Computed values

## YScNb2O8 (space group P2)
MACE-MPA-0 (machine-learned potential) results
average volume per atom: 13 Å^3/atom

## hexagonal Sc$_2$RuAl$_3$ (space group P6$_3$/mmc, No. 194)
MACE-MPA-0 (machine-learned potential) results
average volume per atom: 17 Å^3/atom

## monoclinic Ti$_4$CoNiAl$_5$ (space group Pm, No. 6)
rVV10 results
average volume per atom: 16 Å^3/atom

## orthorhombic La$_3$Cu$_4$Al$_2$In$_2$ (space group Fmm2, No. 42)
GGA-PBEsol results
average volume per atom: 21 Å^3/atom

## triclinic AuFeF$_6$ (space group P$\bar{1}$, No. 2)
r2SCAN+rVV10 results
average volume per atom: 13 Å^3/atom

## cubic Ca$_2$PdAu (space group Fm$\bar{3}$m, No. 225)
r2SCAN+SOC results
average volume per atom: 22 Å^3/atom

## rhombohedral Cs$_2$Rb$_2$HgBi$_2$ (space group R$\bar{3}$m, No. 166)
HSE results
average volume per atom: 56 Å^3/atom

## tetragonal ScAu$_4$ (space group I4/m, No. 87)
GGA-PBEsol results
average volume per atom: 17 Å^3/atom

## tetragonal Al$_2$SiSe (space group I$\bar{4}$2d, No. 122)
GGA-PBEsol results
average volume per atom: 23 Å^3/atom

## rhombohedral KReF$_6$ (space group R$\bar{3}$m, No. 166)
GGA-PBEsol results
average volume per atom: 15 Å^3/atom

## tetragonal Ta$_5$W$_4$Pt (space group P4/mmm, No. 123)
r²SCAN results
average volume per atom: 17 Å^3/atom

## BaCaLaN2 (space group P2/m)
rev-vdW-DF2 results
average volume per atom: 25 Å^3/atom

## monoclinic CsPdBr$_3$ (space group C2/m, No. 12)
r²SCAN results
average volume per atom: 38 Å^3/atom

## tetragonal CoAuSn$_4$ (space group P4/mmm, No. 123)
r2SCAN+rVV10 results
average volume per atom: 22 Å^3/atom

## monoclinic Pt$_7$Sn$_3$ (space group C2/m, No. 12)
r2SCAN+SOC results
average volume per atom: 17 Å^3/atom

## Ni4Zn (space group I4/m)
MACE-MPA-0 (machine-learned potential) results
average volume per atom: 11 Å^3/atom

## orthorhombic Ba$_3$OsRu$_2$Rh$_3$P$_6$ (space group F222, No. 22)
HSEsol results
average volume per atom: 19 Å^3/atom

## monoclinic GaAl$_3$As$_2$Sb$_2$ (space group Cm, No. 8)
HSE results
average volume per atom: 26 Å^3/atom

## Zn4P2Sb3As3 (space group P1)
r²SCAN results
average volume per atom: 24 Å^3/atom

## Ga3Al2P4Sb (space group C2)
HSE results
average volume per atom: 22 Å^3/atom

## monoclinic Y$_3$PSb$_2$ (space group C2/m, No. 12)
r²SCAN results
average volume per atom: 27 Å^3/atom

## α-lead dioxide
r²SCAN results
average volume per atom: 14 Å^3/atom
measured: volume 13.49 Å³/atom (diffraction)

## K4AuCuP2 (space group C2/m)
MACE-MPA-0 (machine-learned potential) results
average volume per atom: 27 Å^3/atom

## monoclinic W$_2$Mo$_2$Co (space group Cm, No. 8)
r²SCAN results
average volume per atom: 15 Å^3/atom

## VNi5As (space group P4/mmm)
DFT-LDA results
remark: doubtful
average volume per atom: 11 Å^3/atom

## hexagonal Hf$_6$HgBi$_2$ (space group P$\bar{6}$2m, No. 189)
r2SCAN+rVV10 results
average volume per atom: 22 Å^3/atom

## triclinic Sr$_2$Cu$_3$AuSn$_4$ (space group P1, No. 1)
r²SCAN results
average volume per atom: 23 Å^3/atom

## monoclinic Ca$_6$O$_5$F (space group C2/m, No. 12)
r2SCAN+D3(BJ) results
average volume per atom: 14 Å^3/atom

## monoclinic ScSbS$_2$ (space group C2/c, No. 15)
r²SCAN results
average volume per atom: 24 Å^3/atom

## tetragonal TiVO$_4$ (space group I4$_1$md, No. 109)
MACE-MPA-0 (machine-learned potential) results
average volume per atom: 11 Å^3/atom

## rhombohedral Ti$_2$SiN (space group R$\bar{3}$m, No. 166)
r²SCAN results
average volume per atom: 13 Å^3/atom

## monoclinic SnSi$_2$N$_4$ (space group P2$_1$/m, No. 11)
PBEsol+D3 results
average volume per atom: 12 Å^3/atom